- Y6InAgZn4 in I4/mmm: HSEsol DOS within ~0.4 eV of EF 0.603 states/eV per atom
- Ti4Rh3Au5 in C2/m: r²SCAN computed bandgap 0.0 eV
- BaIn2 in Imma: HSE06 mean atomic volume 33 Å³/atom
- Sc2InGaN4 in P4mm: PBEsol (remark: without LO-TO splitting) highest optical phonon frequency at Γ 681 1/cm
- cinnabar (HgS) in P3221, -1.6% biaxial strain in the (11-20) plane: r²SCAN+D4+SOC mean atomic volume 24 Å³/atom; vs measured: unstrained HgS (P3221): volume 23.55 Å³/atom (diffraction)
- AgCuO2 in C2/m: LDA (remark: doubtful: it includes the strain energy of another functional's geometry) formation energy -0.5 eV per atom
- Ti4NbMo3N4 in I4mm: HSEsol DOS within ~0.4 eV of EF 0.383 states/eV per atom
- TaAl in Cmmm: LDA mean atomic volume 16 Å³/atom
- Ga4PAs2Sb in I-4, -3% strain along the [110] axis, no transverse cell relaxation: SevenNet-0 (machine-learned potential) strain-induced change in total energy 6.226 meV per atom, axial stress under uniaxial loading (tensile positive) -2.812 GPa
- Zr3MnO in Pm-3m, uniaxially strained by -1% along [110]: PBEsol+DMFT highest long-lived on-site d-electron moment in the paramagnetic (PM) phase 3.566 μB, max. d-shell μ_inst 3.725 μB
- Ba2Mg2Bi2O in P6_3/mmc: N12-SX computed bandgap 1.1 eV
- Li3N in Pm-3m, +3% uniaxial strain along [001], other dimensions held: r²SCAN0 computed lowest direct band-gap energy E_dir 3.402 eV